Computed values

Mo2Ir2PtB5 (Amm2) by r2SCAN meta-GGA => modulus of rigidity 120 GPa, Young's modulus E 317 GPa
Rb2Zn3S4 (Ibam) by DD-r²SCANH with spin-orbit coupling => calculated electronic band gap 4.76 eV
Sc3MgAl (Cmcm), (010) surface by RPBE => adsorption energy of atomic carbon at the GGA-RPBE level 0.69 eV
Nb10Ge6B (P-31m) by r2SCAN meta-GGA => E_form -0.62 eV/atom
GdCu2Zn (P6_3/mmc) by r2SCAN meta-GGA => maximum atomic magnetic moment μ_max 7.12 μB, magnetic polarization J 1.28 T, absolute value of the spin polarization at EF 4 %, energy advantage of parallel spin alignment over the best alternative arrangement 12 meV per magnetic atom
V4C (I4_1/amd) by r2SCAN meta-GGA => equilibrium crystal shape (ECS) elongation 1, ECS flatness 1.065, percentage area of the main crystallographic form in the equilibrium habit 39 %, area-averaged γ of the equilibrium crystal shape (ECS) 2.88 J/m2, 5 nm particle formation energy 0.015 eV/atom, Wadell sphericity of the Wulff polyhedron 0.96
UCo2Ge2 (C2/m) by r2SCAN meta-GGA => volume 15.7 Å^3/atom; vs observed: UCo2Ge2 (I4/mmm): volume = 15.81 Å³/atom (diffraction)
CsCl-type ScAu by r2SCAN meta-GGA => E_form -0.85 eV/atom; vs observed: formation enthalpy = -152 kJ/mol